First-principles data

[revTPSS] cubic Laves phase ScIr2: volume = 16 Å³/atom [lab value: volume 16.53 Å³/atom (diffraction)]
[DFT (PBEsol)] LuNi (Pnma, no. 62): formation enthalpy = -0.5 eV per atom [lab value: formation enthalpy -95 kJ/mol (give or take 0.023, by high-temperature direct synthesis calorimetry)]
[MS2] orthorhombic BaI2 (Pnma): formation enthalpy = -1.9 eV per atom [lab value: formation enthalpy -605 kJ/mol (PbCl2 type)]
[DFT (PBEsol)] ZrCl4 (P2/c, no. 13): volume = 31 Å³/atom [lab value: volume 27.82 Å³/atom (diffraction)]
[r2SCAN meta-GGA] Cs2ZnSn3Se8 (P212121, no. 19): volume = 34 Å³/atom [lab value: volume 32.44 Å³/atom (293 K, diffraction)]
[r2SCAN0] cassiterite (SnO2): cell parameter a = 4.720 Å, lattice parameter c = 3.172 Å [lab value: a = 4.74, c = 3.187 Å (powder, room-temperature XRD)]
[PBE0] rock-salt BaO: bulk elastic modulus = 76 GPa [lab value: bulk modulus 70.7 GPa (298 K, adiabatic)]
[HSE06 hybrid DFT] PbFeO(BO3) (Pnma, no. 62): volume = 13 Å³/atom [lab value: volume 12.39 Å³/atom (293 K, diffraction)]
[revTPSS] calcite-type VBO3: volume = 9 Å³/atom [lab value: volume 8.64 Å³/atom (diffraction)]
[HSEsol] La4Ni3O10 (Cmce): computed band-gap energy = 0.0 eV
[r2SCAN+D3] cubic BaTiO3 (Pm-3m): cell parameter a = 3.982 Å [lab value: a = 4.009 Å (cubic perovskite, above the Curie point)]
[HSE06 hybrid DFT] orthorhombic SrPbO3 (Pnma): formation enthalpy = -1.7 eV per atom [lab value: formation enthalpy -949.4 kJ/mol, or -1.968 eV/atom (powder, 298.15 K, isoperibol solution calorimetry in 6M HCl)]
[DFT (PBE)] CrCl2 (Pnnm, no. 58): formation enthalpy = -1.0 eV per atom [lab value: formation enthalpy -1.366 eV/atom (orthorhombic, 298 K)]
[rev-vdW-DF2] CeNi2Al3 (P6/mmm, no. 191): net magnetic moment μ = 0.0 μB/atom
[BEEF-vdW] Sr2Co2O5 (Ima2): formation enthalpy = -1.9 eV per atom
[B3LYP] AgGaTe2 (I-42d, no. 122): volume = 33 Å³/atom [lab value: volume 29.51 Å³/atom (diffraction)]
[HSE06+D3] 6H-perovskite Ba3MgSb2O9: computed smallest valence-to-conduction band separation at the same k-point = 5.20 eV
[r2SCAN+D3] Na2WO4 (Fd-3m, no. 227): computed band-gap energy = 5.7 eV
[revPBE] BaCuB2O5 (C2): volume = 14 Å³/atom [lab value: volume 13.04 Å³/atom (diffraction)]
[DFT (PBEsol)] Na2O2 (P-62m, no. 189): volume = 12 Å³/atom [lab value: volume 12.48 Å³/atom (diffraction)]
[PBE+D3] defect chalcopyrite CdGa2S4 (I-4, no. 82): volume = 22 Å³/atom [lab value: volume 22.37 Å³/atom (diffraction)]
[HSEsol] corundum-type V2O3 (R-3c) (remark: in its own antiferromagnetic order): net magnetic moment μ = 0.0 μB/atom
[r2SCAN+D4] O3-LiVO2: volume = 9 Å³/atom
[r2SCAN+rVV10] NaFeO2 (Pna21) (remark: in its own antiferromagnetic order): net magnetic moment μ = 0.0 μB/atom [lab value: NaFeO2 (R-3m): saturation moment per atom 1.25 μB (in a saturating field, pulsed-field magnetization to 25 T)]